- LiOH (anhydrous lithium hydroxide) [P4/nmm], biaxial ε∥ = +2%, (001) plane: HSE06@PBE calculated band gap 6.06 eV
- Zn6GaAl3O12 [Cm], -1% uniaxial strain along [001]: GGA-PBE calculated band gap 1.45 eV
- ZnBa2N2 [I4/mmm], -3% biaxial (100) strain at constant perpendicular cell length: PBE0@PBE calculated band gap 1.52 eV
- 8H-carborundum, biaxial ε∥ = +2%, (0001) plane: HSE06@PBE calculated band gap 2.60 eV [experiment: unstrained SiC (8-layer polytype, P63mc): band gap = 2.8 eV (optical)]
- In2LaN3 [P-3m1]: GGA-PBEsol calculated band gap 0.33 eV
- theta-Al2O3 [C2/m], -2% uniaxial strain along [001]: mBJ calculated band gap 6.61 eV [experiment: unstrained Al2O3 (θ, C2/m): band gap = 7.4 eV]
- rocksalt lead(II) telluride [Fm-3m], biaxial ε∥ = -1.5%, (110) plane: PBE0@PBE calculated band gap 1.47 eV [experiment: unstrained PbTe (NaCl type, Fm-3m): band gap = 0.29 eV (at L)]
- HfSi3C2Ge2 [P3m1]: r2SCAN+rVV10 calculated band gap 0.00 eV
- Al6CuPt2 [P-3m1], under an applied pressure of 2 GPa: LDA calculated band gap 0.00 eV
- Nb3ZrC4 [R-3m], +2% biaxial (0001) strain at constant perpendicular cell length: GGA-PBEsol calculated band gap 0.00 eV
- ZrSSe, isolated sheet, lattice fixed to that of PtSSe: HSE calculated band gap 1.15 eV
- AlGaInP3 [P3m1], biaxial ε∥ = -1%, (0001) plane: HSE06@PBE calculated band gap 1.84 eV
- WNbTe3S, isolated sheet: r²SCAN calculated band gap 0.00 eV
- Ba2S3 [I4_1md], +4.5% strain along [001], no Poisson relaxation: HSE06@PBE calculated band gap 2.60 eV
- eta2-CuAl: LDA calculated band gap 0.00 eV [experiment: band gap = 0 eV (metallic, no gap)]
- BePtO3 [Cmcm], at 4 GPa: GGA-PBE calculated band gap 0.93 eV
- AsSI (arsenic sulfoiodide) [Pnma], biaxial ε∥ = -2%, (001) plane: rev-vdW-DF2 calculated band gap 1.17 eV
- AlIn2As3 [P3m1]: HSE03 calculated band gap 0.90 eV
- zincblende gallium(III) phosphide [F-43m]: HSE06@PBE calculated band gap 2.29 eV [experiment: band gap = 2.34 eV (zinc blende, 10 K)]
- ReTaS2Te2 [Imm2], biaxial ε∥ = +1.5%, (010) plane: GGA-PBEsol calculated band gap 0.00 eV
- ordered Mg0.5Zn0.5S0.5Se0.5 [P3m1], lattice fixed to that of CdZnSSe: HSE06@PBE calculated band gap 2.58 eV
- MnFeLa2O6 [Fm-3m]: AM05 calculated band gap 0.00 eV
- Ni3AlC [Pm-3m]: WC calculated band gap 0.00 eV
- MnFe2Ni9 [Cmmm], at 3 GPa: r²SCAN calculated band gap 0.00 eV